When RbCl (Fm-3m) is measured, the formation enthalpy is -2.274 eV/atom (298 K).
Q: What does LAK give for B1 rubidium chloride?
A: The formation energy is -2.31 eV per atom.

Q: What does revPBE+D3 give for Tl2Hg3Se4 in C2/c?
A: The formation energy is -0.24 eV per atom.

Task: estimate the optB86b-vdW result for vacancy-ordered double perovskite cesium hexabromotellurate(IV).
Answer: formation energy -1.15 eV per atom

In the lab, Pt2Al3 (P-3m1) shows a formation enthalpy of -475 kJ/mol (quoted from the de Boer and Pretorius compilations).
Task: estimate the DFT (LDA) result for Pt2Al3 in P-3m1.
Answer: formation energy -1.02 eV per atom

As measured, MgCr2O4 (Fd-3m) has a formation enthalpy of -1784.1 kJ/mol (298 K).
Q: What does SCAN give for MgCr2O4 in Fd-3m?
A: The formation energy is -2.73 eV per atom.

Task: estimate the r2SCAN+rVV10, corrected for spin-orbit coupling result for Rh<sub>2</sub>TiSn in I4/mmm.
Answer: formation energy -0.80 eV per atom

Task: estimate the BEEF-vdW result for defect chalcopyrite HgIn<sub>2</sub>Te<sub>4</sub> in I-4.
Answer: formation energy -0.26 eV per atom

When Sr(NO3)2 (Pa-3) is measured, the formation enthalpy is -233.8 kcal/mol (298 K).
Task: estimate the SCAN result for strontium dinitrate in Pa-3.
Answer: formation energy -1.18 eV per atom

Q: What does rVV10 give for lead hafnium oxide in Pbam?
A: The formation energy is -2.73 eV per atom.

As measured, RuSb2 (Pnnm) has a formation enthalpy of -0.1741 eV/atom (powder, high-temperature direct synthesis calorimetry).
Task: estimate the PBE0 result for marcasite-type ruthenium diantimonide.
Answer: formation energy -0.47 eV per atom

Task: estimate the DFT (r2SCAN) result for Pt2B in P63/mmc.
Answer: formation energy -0.19 eV per atom

In the lab, CoF2 (P42/mnm) shows a formation enthalpy of -692 kJ/mol (single crystal, 298 K).
Task: estimate the DFT (LDA) result for rutile cobaltous fluoride.
Answer: formation energy -1.74 eV per atom